| crystal | symmetry | case | experiment | method | remark | result |
|---|---|---|---|---|---|---|
| Ba2CaPd3Bi4 | P-4m2 | - | - | r²SCAN+rVV10 | - | Bi 6p orbital occupancy per atom 3.9; Bi 6p-band center vs. E_F (occupied states) -2.40 eV |
| La2Rh5Ga2Sn | P4/mbm | 119Sn Mössbauer spectrum | - | r²SCAN | - | Sn isomer shift relative to CaSnO3 or SnO2 1.53 mm/s; Mössbauer quadrupole splitting of tin -0.71 mm/s; tin electric field gradient (V_zz) 8.53 ×10²¹ V/m²; quadrupole asymmetry parameter for tin 0.00 |
| Ni2PdZn3 | P4/mmm, tetragonal | - | - | r²SCAN | - | 450 nm reflectance 45 %; 550 nm reflectance 55 %; 633 nm reflectance 61 %; 650 nm reflectance 62 % |
| Yb2MgS4 thiospinel | - | - | band gap = 2.5 eV (cubic) | HSE06 | - | calculated E_g^dir 2.29 eV |
| Pt4Cu3Ga | P4/mmm, tetragonal | - | - | r²SCAN | - | V/N 13.6 A^3/atom |
| Y3Mg3CuZnAl | P-6, hexagonal | - | - | r²SCAN | - | worst-axis resistivity scaling figure of merit ρ_0 × λ 59.7 ×10⁻¹⁶ Ω m² |
| Sr3Rh4Bi4 | I-43m, cubic | - | - | r²SCAN+rVV10 | metallic, and in good metals electrons carry most of the heat | bulk/shear modulus ratio 3.54; longitudinal acoustic velocity 3.54 km/s; v_t 1.60 km/s; mean acoustic wave velocity 1.81 km/s; Debye temperature T_D 182 K; minimum lattice thermal conductivity 0.43 W/mK |
| Mg3Ni2RhIn3 | P-62m, hexagonal | - | - | r²SCAN | - | worst-axis resistivity scaling figure of merit ρ_0 × λ 15.8 ×10⁻¹⁶ Ω m² |
| Ti4V2Ge3C3 | C2/c, monoclinic | - | - | r²SCAN | - | unscreened plasma frequency 3.64 eV; root-mean-square Fermi velocity 3.75 ×10⁵ m/s; resistivity–mean free path product (ρλ) 15.3 ×10⁻¹⁶ Ω m²; min. plasma freq. 2.58 eV; largest principal plasma frequency 4.12 eV; product of bulk resistivity and mean free path (ρ_0λ) along the optimal axis 12.4 ×10⁻¹⁶ Ω m² |
| ScIr2Al | Fm-3m | - | - | r²SCAN | - | bulk modulus K 213 GPa |
| Cs2Ce2HfS6 | C2/m, monoclinic | - | - | r²SCAN+rVV10 | - | net magnetization 0.067 T |
| RhAuIn2 | P4/mmm, tetragonal | - | - | r²SCAN | metallic, and in good metals electrons carry most of the heat | bulk/shear modulus ratio 6.42; longitudinal acoustic velocity 3.55 km/s; v_t 1.28 km/s; mean acoustic wave velocity 1.45 km/s; Debye temperature T_D 164 K; minimum lattice thermal conductivity 0.49 W/mK |
| CsRb3Tl2Br6 | C2/m | - | - | r²SCAN+rVV10 | - | V/N 39.8 A^3/atom |
| Al2Si2O5(OH)4 | Cc, monoclinic | - | density = 2.6 g/cm³ (dickite, 298 K, X-ray) | r²SCAN+rVV10 | - | hull distance 9 meV atom⁻¹; cohesive energy (E_coh) 5.53 eV per atom; crystallographic density D_x 2.65 g/cm³ |
| YRu2Ge3 | Cmcm, orthorhombic | - | - | r²SCAN | - | V/N 17.7 A^3/atom |
| Ce2Co4GeP3 | P-4m2, tetragonal | - | - | r²SCAN | - | average QTAIM atomic volume of Ce 17.8 Å³; average QTAIM atomic volume of Co 11.8 Å³; average QTAIM atomic volume of Ge 14.2 Å³; average QTAIM atomic volume of P 16.1 Å³ |
| K2PdBi2 | Cmcm, orthorhombic | - | - | HSE06 | - | calculated band-gap energy 0.68 eV |
| MgRhCuGa | F-43m, cubic | - | - | r²SCAN | - | CIELAB lightness L* 74; CIELAB red-green coordinate a* 2; CIELAB b* 15; CIELAB chroma 15 |
| NbCuZn | I4mm, tetragonal | - | - | r²SCAN | - | λ_dip (reflectance) 600 nm; reflectance R(λ_dip) 38 % |
| PbS3O10 | Pbcn, orthorhombic | - | - | r²SCAN shifted to the HSE06 gap + spin-orbit coupling | - | long-wavelength limit of the optical refractive index n_∞ 1.72; ε_inf 2.94; index of refraction at 589 nm 1.74; long-wavelength birefringence 0.004; birefringence at 589 nm 0.004; constringence 50 |
| KCaBr2Cl | Cmcm | - | - | r²SCAN+rVV10 | - | CBM effective mass 0.76 mₑ |
| Ca3MgZn8 | R3m | - | - | r²SCAN | - | shear elastic modulus 30.6 GPa; modulus of elasticity in tension 77.9 GPa; Poisson ratio 0.27; crystallographic density D_x 4.93 g/cm³; inverse volume compressibility 56.9 GPa; universal elastic anisotropy (A_U) 0.54 |
| RaNi2S4 | P21/m, monoclinic | - | - | r²SCAN | - | Ni 3d orbital occupancy per atom 8.7; normalized first moment of the occupied Ni 3d projected density of states about the VBM -1.46 eV; S 3p orbital occupancy per atom 4.7; normalized first moment of the occupied S 3p projected density of states about the VBM -3.58 eV |
| ScPd2Si2 | Cmc21, orthorhombic | - | - | r²SCAN | - | unscreened plasma frequency 3.51 eV; root-mean-square Fermi velocity 4.04 ×10⁵ m/s; resistivity–mean free path product (ρλ) 17.2 ×10⁻¹⁶ Ω m²; min. plasma freq. 3.14 eV; largest principal plasma frequency 4.14 eV; product of bulk resistivity and mean free path (ρ_0λ) along the optimal axis 12.8 ×10⁻¹⁶ Ω m² |
| Ca5Cu2In | I4/mcm, tetragonal | - | - | r²SCAN | - | C11 48.9 GPa; C12 30.0 GPa; C13 23.2 GPa; C33 48.2 GPa; C44 18.1 GPa; C66 24.9 GPa |
| CsSe2IO8 | C2/m | - | - | r²SCAN | - | V/N 18.2 A^3/atom |
| C4H4AgN3O2 | Pca21, orthorhombic | - | - | r²SCAN+rVV10 | - | Ag 4d orbital occupancy per atom 9.9; normalized first moment of the occupied Ag 4d projected density of states about the VBM -1.34 eV; C 2p orbital occupancy per atom 2.4; normalized first moment of the occupied C 2p projected density of states about the VBM -6.09 eV; O 2p orbital occupancy per atom 4.7; normalized first moment of the occupied O 2p projected density of states about the VBM -3.03 eV |
| La4In5S13 | Pbam, orthorhombic | - | volume = 23.38 Å³/atom (diffraction) | r²SCAN | - | V/N 23.8 A^3/atom |
| Li6MgH8 | Fm-3m, cubic | - | - | r²SCAN | - | average QTAIM charge of Li 0.88 e; average QTAIM charge of Mg 1.65 e; average QTAIM charge of H -0.86 e |
| Sr2Rh4InGe3 | P-4m2, tetragonal | - | - | r²SCAN | - | interband ε_2 at 0.5 eV 71; interband ε_2 at 0.75 eV 51; interband ε_2 at 1 eV 37; interband ε_2 at 1.25 eV 27; interband ε_2 at 1.5 eV 24; interband ε_2 at 2 eV 14 |
| Hf2CrB6 | P6/mmm, hexagonal | - | - | r²SCAN | - | g(E_F) 0.13 per eV per atom |
| C10H13Cl3CoN4 | Cc, monoclinic | - | - | r²SCAN+rVV10 | - | Co 3d orbital occupancy per atom 7.3; normalized first moment of the occupied Co 3d projected density of states about the VBM -2.08 eV; C 2p orbital occupancy per atom 2.6; normalized first moment of the occupied C 2p projected density of states about the VBM -5.51 eV; N 2p orbital occupancy per atom 3.7; normalized first moment of the occupied N 2p projected density of states about the VBM -5.95 eV |